Calculated properties

crystal	space group	case	method	remark	result	expt.
NbNi6Ga	Pm-3m	-	DFT (r2SCAN)	-	E_f -0.29 eV/atom	-
In2Se3	R3m, No. 160	-	HSE06 with spin-orbit coupling	-	computed energy band gap 1.29 eV	band gap = 1.42 eV (alpha, 3R rhombohedral, single crystal, UV-vis absorption)
Bi4Si3O12	I-43d	O vacancy	r2SCAN, against HSE06's band edges	-	donor level below the CBM 2.91 eV; acceptor CTL w.r.t. VBM 4.23 eV; depth ΔE of the deepest defect level from the closer of Ec and Ev 2.42 eV	-
KNaBa7Al12O24Te	Pm	-	DD-r2SCANH with spin-orbit coupling	-	computed energy band gap 1.96 eV	-
AlCdMg2LiS5(1 5 0) slab	C2, No. 5	-	r2SCAN+rVV10	-	E_surf 0.78 J/m^2	-
Ir3RuNa4Ge4	P-42m, No. 111	-	DFT (r2SCAN)	-	ρ 7.49 g cm⁻³; E_hull (compound itself excluded from the hull) 3 meV atom⁻¹; cohesive energy 4.32 eV/atom; D(EF) 0.31 per eV per atom	-
Al5Re3Sm4(0 1 0) slab	C2221, No. 20	-	DFT (r2SCAN)	-	vacuum work function 3.87 eV	-
SnGeTe2(1 0 -1) slab	Pm, No. 6	-	r2SCAN+rVV10	-	E_surf 0.38 J/m^2	-
AuNiCa2(1 0 0) slab	P-1, No. 2	no spin	DFT (r2SCAN)	-	E_surf 0.69 J/m^2	-
MoZnN2	R3m, No. 160	-	DFT (r2SCAN)	-	E_f -0.42 eV/atom	-
CdZn3SeS3	Cm	-	DFT (r2SCAN)	-	computed energy band gap 2.06 eV	-
Ta2N(01-12) slab	P-3m1, No. 164	-	DFT (r2SCAN)	-	E_surf 2.38 J/m^2	-
Sr2Pd12P7	P-3	-	DFT (r2SCAN)	-	incompressibility 133 GPa	-
Hf3Sc6Y2S9	Cm, No. 8	He_i	DFT (r2SCAN)	-	Eb of one added He atom -0.41 eV; volume occupied by a single inserted He atom 3.3 Å3; total magnetic moment of the cell with one extra He atom relative to the pristine cell 0.00 μB	-
Y4LaBaO8	P21/m, No. 11	-	DFT (r2SCAN)	-	magnetization M 0.00 μB/atom	-
Mg12Sc3Si	P21/m, No. 11	-	DFT (r2SCAN)	-	incompressibility 44 GPa	-
VReSi4	Cmmm	(100) surface	DFT (r2SCAN)	-	E_surf 2.11 J/m^2	-
Hf2PbSiO8	I-42m, No. 121	-	hybrid DFT (HSE06)	-	computed energy band gap 2.73 eV	-
clinopyroxene ZnSiO3	C2/c, No. 15	-	DFT (r2SCAN)	-	modulus of elasticity in shear 52 GPa; elastic modulus 130 GPa	-
Th2FrAs3	P-3m1, No. 164	elements: metals	r2SCAN+rVV10	-	energy cost of the most favourable interchange of two atoms of different species 5.08 eV	-
Sc3FeNiLi3O8	P2, No. 3	-	r2SCAN+U	the magnetic order is undecided	magnetization M 0.12 μB/atom	-
MgO2H2	Fd-3m, No. 227	-	DFT (r2SCAN)	-	modulus of elasticity in shear 25 GPa; elastic modulus 66 GPa	MgO2H2 (P-3m1): shear modulus = 33.4 GPa (Brillouin elastic constants)
Ga2Ge2O7	C2/c	-	DFT (r2SCAN)	-	E_f -1.91 eV/atom	-
CuY6Cs5Se6S6	P321, No. 150	-	hybrid DFT (HSE06)	-	computed energy band gap 2.21 eV	-